At the DFT-PBEsol level, ScAlN2 in R3m (+1.5% biaxial strain in the (10-10) plane) (remark: without LO-TO splitting) shows a maximum zone-center phonon frequency (no LO-TO splitting) of 665 cm-1.

At the DFT-PBE level, ZrTi3O8 in P2/m (remark: without LO-TO splitting) shows a maximum zone-center phonon frequency (no LO-TO splitting) of 768 cm-1.

At the MACE-MPA-0 (machine-learned potential) level, Mg2HfTiO6 in Pmm2 (remark: without LO-TO splitting) shows a maximum zone-center phonon frequency (no LO-TO splitting) of 863 cm-1.

At the DFT-PBEsol level, TiSnO4 in Cmmm (remark: without LO-TO splitting) shows a maximum zone-center phonon frequency (no LO-TO splitting) of 761 cm-1.

At the PET-OMat-S (machine-learned potential) level, TiCr4C5 in R-3m (remark: without LO-TO splitting) shows a maximum zone-center phonon frequency (no LO-TO splitting) of 702 cm-1.

Measurements on GeO2 (rutile, P42/mnm) find a highest zone-centre phonon of 870 cm⁻¹ (B2g Raman). At the MACE-MPA-0 (machine-learned potential) level, beta-quartz GeO2 in P6222 (remark: without LO-TO splitting) shows a maximum zone-center phonon frequency (no LO-TO splitting) of 933 cm-1.

At the PET-OMat-S (machine-learned potential) level, MgHg4Se3Te2 in R3m (remark: without LO-TO splitting) shows a maximum zone-center phonon frequency (no LO-TO splitting) of 239 cm-1.

At the PW91 level, PbSrSn2O6 in Fm-3m (remark: without LO-TO splitting) shows a maximum zone-center phonon frequency (no LO-TO splitting) of 787 cm-1.

According to DFT (LDA), LaScAl2O6 in P4/mmm (remark: without LO-TO splitting) has a maximum zone-center phonon frequency (no LO-TO splitting) of 914 cm-1.

At the SevenNet-l3i5 (machine-learned potential) level, HfZr2SiO8 in Pmm2 (remark: without LO-TO splitting) shows a maximum zone-center phonon frequency (no LO-TO splitting) of 740 cm-1.

According to PET-MAD-S 1.6 (machine-learned potential), Be3TlPBi2 in P-6m2 (remark: without LO-TO splitting) has a maximum zone-center phonon frequency (no LO-TO splitting) of 613 cm-1.

As measured, Ge (diamond, Fd-3m) has a highest zone-centre phonon of 300.7 cm⁻¹ (single crystal, 298 K, Raman scattering). According to Tersoff (force field), 4H-germanium (remark: without LO-TO splitting) has a maximum zone-center phonon frequency (no LO-TO splitting) of 330 cm-1.

At the PET-OMat-S (machine-learned potential) level, ZrAlInC in P-6m2 (remark: without LO-TO splitting) shows a maximum zone-center phonon frequency (no LO-TO splitting) of 544 cm-1.

According to DFT-PBEsol, RhPd in P4/mmm (-3.6% uniaxial strain along [110], other dimensions held) (remark: without LO-TO splitting) has a maximum zone-center phonon frequency (no LO-TO splitting) of 254 cm-1.

At the MACE-MPA-0 (machine-learned potential) level, CaZn3O4 in R3m (remark: without LO-TO splitting) shows a maximum zone-center phonon frequency (no LO-TO splitting) of 551 cm-1.

At the SevenNet-l3i5 (machine-learned potential) level, BeCu4O6 in R-3m (remark: without LO-TO splitting) shows a maximum zone-center phonon frequency (no LO-TO splitting) of 613 cm-1.

According to SevenNet-0+D3(BJ) (machine-learned potential), LaBiAl2O6 in I-42m (remark: without LO-TO splitting) has a maximum zone-center phonon frequency (no LO-TO splitting) of 744 cm-1.

According to DFT-PBEsol, PtCu in P4/mmm (at 3 GPa) (remark: without LO-TO splitting) has a maximum zone-center phonon frequency (no LO-TO splitting) of 247 cm-1.

According to DFT-PBEsol, LiYAgP2 in Pmmm (remark: without LO-TO splitting) has a maximum zone-center phonon frequency (no LO-TO splitting) of 460 cm-1.

At the DFT-PBEsol level, Ba2ZnTeO6 in Fm-3m (remark: without LO-TO splitting) shows a maximum zone-center phonon frequency (no LO-TO splitting) of 678 cm-1.

In the lab, CuCl (F-43m) shows a highest zone-centre phonon of 173 cm⁻¹ (single crystal, 80 K, Raman). According to AM05, wurtzite cuprous chloride (remark: without LO-TO splitting) has a maximum zone-center phonon frequency (no LO-TO splitting) of 263 cm-1.

When Ga2O3 (corundum, R-3c) is measured, the highest zone-centre phonon is 686.7 cm⁻¹ (film, Raman scattering). According to DFT-PBEsol, alpha-gallia (remark: without LO-TO splitting) has a maximum zone-center phonon frequency (no LO-TO splitting) of 669 cm-1.

According to EAM (force field), NiAg3 in P4/mmm (-0.5% uniaxial strain along [110]) (remark: without LO-TO splitting) has a maximum zone-center phonon frequency (no LO-TO splitting) of 207 cm-1.

According to SevenNet-0 (machine-learned potential), InGaAlN3 in Cm (remark: without LO-TO splitting) has a maximum zone-center phonon frequency (no LO-TO splitting) of 688 cm-1.

At the PBE+D3(BJ) level, InSbSe2Te in R3m (remark: without LO-TO splitting) shows a maximum zone-center phonon frequency (no LO-TO splitting) of 186 cm-1.

As measured, CrSi2 (P6222) has a highest zone-centre phonon of 456 cm⁻¹ (the highest Raman-active mode, at 295 K, by Raman spectroscopy, on a single crystal). At the DFT-r2SCAN level, C40 chromium disilicide (+2.4% uniaxial strain along [0001]) (remark: without LO-TO splitting) shows a maximum zone-center phonon frequency (no LO-TO splitting) of 477 cm-1.

At the DFT-PBEsol level, GaAl2BN4 in P3m1 (remark: without LO-TO splitting) shows a maximum zone-center phonon frequency (no LO-TO splitting) of 1093 cm-1.

Experiment gives unstrained CoSi (B20 cubic, P213) a highest zone-centre phonon of 423.4 cm⁻¹ (single crystal, 40 K, inelastic neutron scattering). According to DFT-PBEsol, B20 CoSi in P213 (+2.4% biaxial strain in the (111) plane) (remark: without LO-TO splitting) has a maximum zone-center phonon frequency (no LO-TO splitting) of 434 cm-1.

At the DFT-PBEsol level, TiSi (titanium monosilicide) in Cmmm (remark: without LO-TO splitting) shows a maximum zone-center phonon frequency (no LO-TO splitting) of 365 cm-1.

According to DFT-r2SCAN, MgZn4O5 in C2/m (-1% biaxial strain in the (001) plane) (remark: without LO-TO splitting) has a maximum zone-center phonon frequency (no LO-TO splitting) of 532 cm-1.

In experiments on ZrO2 (monoclinic, P21/c), the highest zone-centre phonon is 753 cm⁻¹ (powder, Raman spectroscopy). According to PET-MAD-S 1.6 (machine-learned potential), cubic ZrO2 in Fm-3m (remark: without LO-TO splitting) has a maximum zone-center phonon frequency (no LO-TO splitting) of 577 cm-1.

According to DFT (LDA), AlBAs2 in R3m (+3% uniaxial strain along [0001]) (remark: without LO-TO splitting) has a maximum zone-center phonon frequency (no LO-TO splitting) of 606 cm-1.